Calculated properties

Q: What does r²SCAN give for Fe2Co (space group I4/mmm) (at 16 GPa)?
A: The unit-cell parameter a is 2.770 Å, the unit-cell parameter c is 8.393 Å, the volumetric mass density is 8.802 g/cm^3, the nearest-neighbor distance averaged over all atoms is 2.394 Å, the minimum first-shell distance around Co is 2.394 Å and the distance from cobalt to the furthest atom in its first coordination sphere is 2.394 Å.

Q: What does r²SCAN give for Cu2Co2PtNi (space group P4/mmm) (+0.5% biaxial strain in the (001) plane)?
A: The unit-cell parameter a is 2.613 Å, the unit-cell parameter c is 10.51 Å, the volumetric mass density is 11.55 g/cm^3, the nearest-neighbor distance averaged over all atoms is 2.510 Å, the minimum first-shell distance around Co is 2.529 Å and the distance from cobalt to the furthest atom in its first coordination sphere is 2.648 Å.

Task: estimate the HSE06 result for hexagonal LiSrP (space group P-6m2) (ε_biax = +1.2% in the (11-20) plane).
Answer: unit-cell parameter a 4.306 Å, unit-cell parameter c 4.291 Å, volumetric mass density 3.050 g/cm^3, nearest-neighbor distance averaged over all atoms 2.733 Å, minimum first-shell distance around Sr 3.263 Å and distance from strontium to the furthest atom in its first coordination sphere 3.303 Å

Q: What does r²SCAN give for orthorhombic vanadium disilicide (VSi₂) (space group Fddd) (ε_biax = -0.5% in the (100) plane)?
A: The unit-cell parameter a is 4.515 Å, the b is 7.920 Å, the unit-cell parameter c is 8.323 Å, the volumetric mass density is 4.781 g/cm^3, the nearest-neighbor distance averaged over all atoms is 2.446 Å and the minimum first-shell distance around V is 2.470 Å.
Experiment gives unstrained VSi2 (C40, P6222) a density of 4.71 g/cm³ (calculated from X-ray cell).

Q: What does r²SCAN+D3(BJ) give for 1T-tantalum diselenide (space group P-3m1) ([11-20] axis strained uniaxially by -1.6%)?
A: The unit-cell parameter a is 3.477 Å, the unit-cell parameter c is 6.299 Å, the volumetric mass density is 8.619 g/cm^3, the nearest-neighbor distance averaged over all atoms is 2.584 Å, the minimum first-shell distance around Ta is 2.584 Å and the distance from tantalum to the furthest atom in its first coordination sphere is 2.591 Å.
In experiments on unstrained TaSe2 (1T, P-3m1), a = 3.477, c = 6.272 Å and the density is 8.569 g/cm³.

Task: estimate the r²SCAN result for MgZnO2 (space group P4/mmm) (at 5 GPa).
Answer: unit-cell parameter a 2.974 Å, unit-cell parameter c 4.198 Å, volumetric mass density 5.442 g/cm^3, nearest-neighbor distance averaged over all atoms 2.099 Å, minimum first-shell distance around O 2.099 Å and distance from oxygen to the furthest atom in its first coordination sphere 2.103 Å

Task: estimate the r²SCAN+D3(BJ) result for orthorhombic chlorine (Cl) (space group Fmmm) (P = 2 GPa).
Answer: unit-cell parameter a 3.697 Å, b 6.130 Å, unit-cell parameter c 8.800 Å, nearest-neighbor distance averaged over all atoms 2.001 Å and avg. 1NN shell distance (Cl site) 2.001 Å

Task: estimate the r²SCAN result for tetragonal tantalum phosphide (TaP) (space group I4₁md) ([110] axis strained uniaxially by -1.6%).
Answer: unit-cell parameter a 3.295 Å, unit-cell parameter c 11.51 Å, volumetric mass density 11.27 g/cm^3, nearest-neighbor distance averaged over all atoms 2.506 Å, minimum first-shell distance around Ta 2.506 Å and distance from tantalum to the furthest atom in its first coordination sphere 2.540 Å
As measured, unstrained TaP (NbAs type, I41md) has a density of 10.9 g/cm³. As measured, unstrained TaP (body-centred tetragonal, non-centrosymmetric, I41md) has a = 3.32, c = 11.34 Å (single crystal, 300 K, x-ray diffraction).

Task: estimate the r²SCAN result for rhombohedral Pb₃SnS₄ (space group R-3m) (ε_biax = -1.2% in the (0001) plane).
Answer: unit-cell parameter a 4.146 Å, unit-cell parameter c 41.63 Å, volumetric mass density 6.983 g/cm^3, nearest-neighbor distance averaged over all atoms 2.946 Å, minimum first-shell distance around S 2.908 Å and distance from sulfur to the furthest atom in its first coordination sphere 2.978 Å

Q: What does r²SCAN give for trigonal SnSi₂Ge₃ (space group P3m1)?
A: The unit-cell parameter a is 4.036 Å, the unit-cell parameter c is 20.10 Å, the volumetric mass density is 4.601 g/cm^3 and the nearest-neighbor distance averaged over all atoms is 2.442 Å.

Task: estimate the r²SCAN result for RbK3Na4S4 (space group I4mm).
Answer: unit-cell parameter a 6.516 Å, unit-cell parameter c 14.87 Å, volumetric mass density 2.224 g/cm^3, nearest-neighbor distance averaged over all atoms 2.933 Å, minimum first-shell distance around S 2.777 Å and distance from sulfur to the furthest atom in its first coordination sphere 3.407 Å

Task: estimate the r²SCAN result for LaAgZnIn (space group F-43m).
Answer: unit-cell parameter a 7.127 Å, volumetric mass density 7.833 g/cm^3 and nearest-neighbor distance averaged over all atoms 3.086 Å